How well do first-principles methods describe C2H8N2O7V2Zn2 (P21)?

Volume: calculated: r2SCAN+U+rVV10 9.75 Å³/atom | lab: 10.08 Å³/atom (296 K, diffraction)